Computed values

Bi4S5Se (C2/m), (010) surface, 6.1 Å film by HSE12s => electron affinity 4.5 eV
VGaO3(110) surface (Cmcm, orthorhombic), slab thickness = 9.0 Å by HSE06 hybrid DFT (remark: not the ground state; doubtful: the cell's symmetry or starting geometry may have kept it from a lower structure) => electron affinity 4.4 eV
MgY2Ni9 (R3m, rhombohedral) by r2SCAN meta-GGA => energy of formation -0.3 eV per atom
MnP-type IrSi(010) surface (Pnma, orthorhombic), slab thickness = 8.1 Å by GGA-PBEsol => work function 5.0 eV [experiment: IrSi (Pnma): work function = 5.08 eV (photoemission in UHV)]
Sr4OCl6 (P63mc), K substituting for Sr (10-fold site), 1 in 16 by HSE06 hybrid DFT => lattice constant a 9.558 Å, lattice constant c 7.253 Å, mean distance from the doped site to its nearest neighbour 2.741 Å, change in volume per atom 0.892 %
Heusler NbCo2Al(110) surface, slab thickness = 8.3 Å by r2SCAN meta-GGA (remark: doubtful: it includes the strain energy of another functional's geometry) => surface energy 2.7 J/m²
K2NaGaH6 (Fm-3m, cubic) by PBEsol+D3(BJ) => volume 12 Å³ per atom
LaBiO3 (R-3), (10-11) surface, 10.2 Å film by SCAN => electron affinity 2.9 eV
PdAu8(110) surface (I4/mmm, tetragonal), slab thickness = 18.2 Å by GGA-PBEsol => theoretical band gap 0.0 eV
Sr2AlO4 (I4/mmm), (001) surface, 12.4 Å film by r2SCAN meta-GGA => theoretical band gap 0.0 eV
CaCo4As2, slab model of the (100) surface, approximately 14 Å thick, indexed in the ordered unit cell, with Bi on the outermost As sites by HSE06 hybrid DFT => net moment 1.0 μB per atom
Co3Cu (R-3m) by HSE06 hybrid DFT => theoretical band gap 0.0 eV
Sc3GeN2 (P63/mmc, hexagonal), As_N, substituted fraction x = 1/12 by SCAN+rVV10 (remark: doubtful: it includes the strain energy of another functional's geometry) => substitution energy 3.7 eV
ordered Mg0.375Zn0.625S0.625Te0.375 (P3m1, trigonal) by HISS => theoretical widest gap near the Fermi level 1.667 eV, theoretical gap between filled and empty levels 1.667 eV
Sc3Zr3FeBi2 (P-62m), W substituting for Zr, 16.7% W by r2SCAN meta-GGA => lattice constant a 7.786 Å, lattice constant c 3.832 Å, change in volume per atom -1.632 %
sanmartinite (ZnWO4), Sb_Zn, substituted fraction x = 1/4 by GAM => net spin moment of the cell 1 μB, largest spin moment on one atom 0.291 μB